Computed values

SevenNet-l3i5 (machine-learned potential) predicts that Zr3NiGa2Al3 (P-62m) has a bulk modulus K of 119 GPa.

DFT (PBEsol) predicts that ordered Sn0.25Si0.75 (P-4m2) has a bulk modulus K of 76 GPa.

PET-MAD-S 1.6 (machine-learned potential) gives As1 Bi1 K4 Na2 (P-6m2) a bulk modulus K of 14 GPa.

SevenNet-l3i5 (machine-learned potential) predicts that Al1 Co5 Mo2 (Amm2) has a bulk modulus K of 218 GPa.

DFT (PBEsol) predicts that Be2Mg3SSe4 (I-4m2) has a bulk modulus K of 61 GPa.

PET-OMat-S (machine-learned potential) predicts that Co1 Ir1 (I41/amd) has a bulk modulus K of 182 GPa.

DFT (PBEsol) predicts that ordered NbVSi2As1.5P0.5 (I4mm) has a bulk modulus K of 168 GPa.

PET-OMat-S (machine-learned potential) gives Cd2 Pb1 Se4 Zn1 (P1) a bulk modulus K of 32 GPa.

r2SCAN meta-GGA gives F6 In1 Ru1 (R-3m) (remark: not the ground state) a bulk modulus K of 14 GPa.

PET-OMat-S (machine-learned potential) gives Ga2Al4As3Bi3 (P3m1) a bulk modulus K of 46 GPa.

HSE06 hybrid DFT predicts that Nb3 Se1 (Pm-3n) has a bulk modulus K of 176 GPa.

PET-MAD-S 1.6 (machine-learned potential) gives Cs2 F3 I1 Pd1 (Amm2) a bulk modulus K of 23 GPa.

SevenNet-l3i5 (machine-learned potential) gives B1 Ir3 Sm1 (Pm-3m) a bulk modulus K of 200 GPa.

HSEsol predicts that SrRuO3 (P21/m) has a bulk modulus K of 154 GPa. In experiments on SrRuO3 (orthorhombic perovskite, Pnma), the bulk modulus is 192 GPa (powder, 300 K, high-pressure XRD equation of state).

DFT (PBEsol) gives Mo1 Ru3 Si2 (P4/mmm) a bulk modulus K of 291 GPa.

PET-MAD-S 1.6+D3(BJ) (machine-learned potential) predicts that Hf2S3Se (C2/m) has a bulk modulus K of 34 GPa.

DFT (PBEsol) gives Cr1 Mo2 N4 Nb1 (P-3m1) a bulk modulus K of 363 GPa.

r2SCAN meta-GGA gives B4 Cr1 Mo1 Nb4 (P4/m) (lattice parameters set to Nb4CrCuB4 values) a bulk modulus K of 309 GPa.

PET-OMat-S (machine-learned potential) predicts that Hf1 Ni7 (P-6m2) has a bulk modulus K of 187 GPa.

DFT (PBEsol) gives CuAu-ordered copper indium sulfide a bulk modulus K of 76 GPa. Experiment gives CuInS2 (chalcopyrite, I-42d) a bulk modulus of 71.1 GPa.

MACE-MPA-0 (machine-learned potential) predicts that CoNi3Cu4 (P4mm) has a bulk modulus K of 160 GPa.

SevenNet-l3i5 (machine-learned potential) predicts that Ga2 Pd1 Sc2 (P4/mbm) has a bulk modulus K of 94 GPa.

PET-OMat-S (machine-learned potential) predicts that Ag1 Al1 Cu1 Hf1 (F-43m) has a bulk modulus K of 126 GPa.

HSE06 hybrid DFT gives Os1 Pd1 Sc2 (P4/mmm) a bulk modulus K of 141 GPa.